Calculated properties

Q: What does r2SCAN give for the neutral point defect v(F) (site 1 of 3) in KTi2F7 (Cmmm) (30-atom cell, chemical potentials of the pure elements)?
A: The defect formation enthalpy ΔH$_{f}$ is 5.20 eV.

Task: estimate the HSE06 result for intermetallic La$_{3}$Rh$_{2}$PtSn$_{3}$ (P$\bar{6}$2m).
Answer: electronic density of states near the Fermi level (within about 0.2 eV) 0.454 states/eV per atom

Q: What does LAK give for the Lu$_\text{Sr}$ defect in SrCuSb (strontium copper antimonide) (P6$_{3}$/mmc) (Lu doping level: 25%)?
A: The electronic density of states near the Fermi level (within about 0.4 eV) is 0.327 states/eV per atom.

Task: estimate the r2SCAN+rVV10 result for CeTi2O6 (P-31m).
Answer: V/N 12.0 Å³ per atom
When CeTi2O6 (C2/c) is measured, the volume is 12.28 Å³/atom (diffraction).

Task: estimate the r2SCAN result for N$_{11}$OSc$_{6}$Y$_{6}$ (P$\bar{1}$) (short dopant–dopant distance).
Answer: theoretical largest spacing between adjacent energy levels near the Fermi level 0.546 eV and theoretical energy of the lowest unoccupied state relative to the highest occupied state 0.000 eV

Q: What does r2SCAN+SOC give for the (110) intermetallic LiZrRhPb surface (F$\bar{4}$3m) (t$_{film}$ = 13.7 Å)?
A: The surface energy per unit area is 1.44 J/m2.

Q: What does HSE06 give for the (110) surface of NaO2Cl (C2/c) (12.9 Å film)?
A: The ionization potential (IP) is 5.71 eV.

Q: What does r2SCAN+D3(BJ)-ATM+SOC give for the neutral V$_\text{Zn}$ defect in intermetallic Cu$_{9}$ZnGa$_{2}$ (P4/mmm) (vs. pure elements, 48 atoms/cell) (remark: doubtful: it includes the strain energy of another functional's geometry)?
A: The defect formation enthalpy ΔH$_{f}$ is 1.56 eV.

Task: estimate the PBEsol result for the neutral C$_\text{i}$ defect in Mo$_{12}$PtSi$_{3}$ (molybdenum platinum silicide) (Pmmm) (vs. pure elements, 32 atoms/cell).
Answer: defect formation enthalpy ΔH$_{f}$ 2.91 eV

Q: What does PBEsol give for the (110) intermetallic Rh$_{2}$In$_{5}$ surface (C2/m) (t$_{film}$ = 11.1 Å)?
A: The theoretical electronic band gap is 0.00 eV.

Q: What does r2SCAN give for the neutral V$_\text{Y}$ defect in La$_{2}$YGaN (lanthanum yttrium gallium nitride) (P4/mmm) (periodic cell with 30 atoms)?
A: The electronic density of states near the Fermi level (within about 0.4 eV) is 0.475 states/eV per atom.

Q: What does PET-OMat-S (machine-learned potential) give for As$_{4}$CdIn$_{2}$Si (I$\bar{4}$2m)?
A: The C$_{44}$ is 37.11 GPa, the VRH Poisson's ratio is 0.278, the polycrystalline longitudinal sound velocity is 4.211 km s⁻¹, the transverse acoustic velocity v$_{T}$ in polycrystalline form is 2.335 km s⁻¹ and the Debye temperature Θ$_{D}$ from the average sound velocity is 257.4 K.

Task: estimate the LDA result for Cu substituting for Zn in Nb2MoZn (P4/mmm) (25% Cu).
Answer: electronic density of states near the Fermi level (within about 0.4 eV) 0.617 states/eV per atom

Q: What does PBEsol give for intermetallic Y$_{3}$Cu$_{2}$Zn$_{4}$ (C2/m)?
A: The V/N is 18.7 Å³ per atom.

Task: estimate the HSE06 result for the (110) surface of thortveitite-type Ca2As2O7 (C2/m) (5.5 Å film).
Answer: average nearest-neighbor distance 1.780 Å, slab thickness d between the centres of the outermost atoms 4.279 Å and shortest interatomic distance 1.654 Å

Q: What does PET-MAD-S 1.6 (machine-learned potential) give for the (110) facet of VWGe$_{4}$ (vanadium tungsten germanide) (C2/m) (t$_{film}$ = 12.2 Å)?
A: The surface energy per unit area is 1.59 J/m2.

Q: What does PBEsol give for intermetallic Fe$_{2}$Pt$_{5}$Pd$_{5}$ (C2/m)?
A: The length of lattice vector a is 11.55 Å, the cell length b is 3.839 Å and the length of lattice vector c is 8.655 Å.

Task: estimate the r2SCAN+rVV10+SOC result for In substituting for Hg in AgCuHgGeSe4 (I-4) (1 in 4) (remark: doubtful: it includes the strain energy of another functional's geometry).
Answer: substitutional energy -0.34 eV

Task: estimate the MEAM (force field) result for intermetallic PdNi$_{5}$ (P$\bar{6}$2m).
Answer: bulk elastic modulus 186 GPa

Q: What does PBEsol give for the (101) surface of LaSc5Zn4 (P4/mmm) (13.1 Å film)?
A: The surface energy per unit area is 1.47 J/m2.

Q: What does HSE06 give for the (001) intermetallic ScZr$_{2}$Co surface (Pnma) (t$_{film}$ = 8.5 Å) (remark: doubtful: it includes the strain energy of another functional's geometry)?
A: The surface energy per unit area is 1.80 J/m2.

Task: estimate the PBEsol result for CGeNbZr (P$\bar{3}$m1).
Answer: lowest q = 0 optical phonon frequency ν$_{opt}$ (minus sign if imaginary) 89.43 cm⁻¹

Task: estimate the HSE06 result for intermetallic BaIn$_{2}$Ga (Amm2) (remark: doubtful).
Answer: electronic density of states near the Fermi level (within about 0.2 eV) 0.346 states/eV per atom

Q: What does vdW-DF3-opt2 give for the Ge$_\text{Si}$ defect in Y$_{2}$PtSi$_{3}$ (yttrium platinum silicide) (P6/mmm) (1-in-12 replacement)?
A: The electronic density of states near the Fermi level (within about 0.4 eV) is 0.343 states/eV per atom.